| compound | symmetry | case | theory | remark | result | experiment |
|---|---|---|---|---|---|---|
| Mg₃CdZn₂Se₆ | P1 | - | DFT-r2SCAN | - | harmonic mean of the directional hole effective masses 0.412 mₑ; highest zone-center phonon frequency of the computed cell 298.0 cm-1; E_mix (ref. Mg₂ZnSe₃ and Cd₂ZnSe₃, both Cc) 0.224 meV atom⁻¹ | - |
| TaNi₂ | Cmmm | - | DFT-r2SCAN | - | V/N 12.8 Å³/atom | TaNi2 (I4/mmm): volume 13.11 Å³/atom (diffraction) |
| Cs₂GeCl₅I | I4mm | (110) in-plane biaxial strain of +1.5% | DFT-r2SCAN | - | V/N 33.9 Å³/atom | - |
| Rb₂NbSeI₂Br₃ | Fmm2 | - | HISS | - | calculated minimum direct energy gap 2.216 eV | - |
| ZrGaSi | P6̄m2 | - | DFT-r2SCAN | - | in-plane ρλ product 8.678 10⁻¹⁶ Ω m²; out-of-plane (c-axis) ρλ product 7.255 10⁻¹⁶ Ω m² | - |
| Y₂IrSi | Amm2 | - | DFT (LDA) | - | V/N 20.7 Å³/atom | - |
| Mn₂RuSi | Pmmm | - | DFT-PBEsol | doubtful | net spin moment 0.50 μB/atom | - |
| InSnSb | P6₃mc | - | PET-MAD-S 1.6 (machine-learned potential) | - | E_f 0.02 eV/atom | - |